Crystal  Symmetry  Case  Theory  Remark  Calculated electronic band gap [eV]  measured
O8 Si1 Sn1 Zn4  I-4  -  PBE0@PBE  -  4.37  -
cubic PbHfO₃  -  optimization started from an orthorhombic Pmmm cell  HSE06  -  3.53  PbHfO3 (perovskite, Pbam): band gap = 3.4 eV (optical measurement)
Cd2 Mg1 Se3  P3m1  [1-100] axis strained uniaxially by +1.5%  PBE  -  1.03  -
Ag3 Cu3 Sn2  Pm  [010], [100] shear strain component = +3%  PBEsol  -  0.00  -
O6 Sb2 W1  Aea2  -3% (001) biaxial strain  LDA  doubtful: the k-points may have missed a band edge, or a crossing of bands  0.98  O6 Sb2 W1 (P-1): band gap = 2.38 eV (nanostructure, UV-vis absorption edge of a suspension)
Al4 Mg1 O8 Sn1  C2/m  -  PBE  -  0.51  -
Bi2 O3  Fd-3m  -  r2SCAN+D3(BJ)  -  2.95  Bi2 O3 (α): band gap = 2.85 eV (indirect)
GeSiO4  I41md  -  HSE06@PBE  -  4.99  -
Mg1 O4 Sn3  P4mm  -  PBE+rVV10L  -  1.00  -
TaNbN2  P-6  on the lattice of TaVN2  PBE  -  0.00  -
As1 Au1 Mn1  P4/nmm  -  r2SCAN+rVV10  not the ground state  0.00  -
Cs1 Hf1 I6 Rb1  F-43m  -  rSCAN  -  2.36  -
Pb2TiSnO6  P4/mmm  at 6 GPa  PBE  -  1.85  -
Fe1 S1  -  2D sheet  PBEsol  -  0.00  -
Mn1 Na1 O2  P-1  -3% (001) biaxial strain  B3LYP  -  4.03  -
Al1 As1 In2 P2  Imm2  ε = -3% along [010], all other strain components zero  GLLB-SC  -  2.12  -
C1 Hf4 N3  I4/mmm  -  LAK  -  0.00  -
zinc-blende AlN  -  (110) biaxial strain, ε∥ = +1.6%, ε⊥ = 0  HSE06@PBE  -  4.49  unstrained AlN (zincblende, F-43m): band gap = 5.34 eV
Au1 Fe3 La2 Si4  P-4m2  -  LDA  not the ground state  0.00  -
Bi2 Sn3  Pn-3m  at p = 1 GPa  PBEsol  -  0.00  -
As1 P1 Se2 Te1  -  2D sheet, in-plane uniaxial ε = +6%, ⊥ shortest lattice translation  LAK  doubtful: so small a gap may close between the k-points  0.10  -
GaAl3Se6  R-3  -  HSE06@PBE  doubtful: the step to a band edge, which was taken from another method's bands, may not hold here  0.82  -
O5 Se1 Sn6  Amm2  -  SCAN  -  0.46  -
ordered AlP₀.₇₅As₀.₂₅  Amm2  ε = +2.4% along [010], all other strain components zero  GW (G0W0 from PBE)  -  2.05  -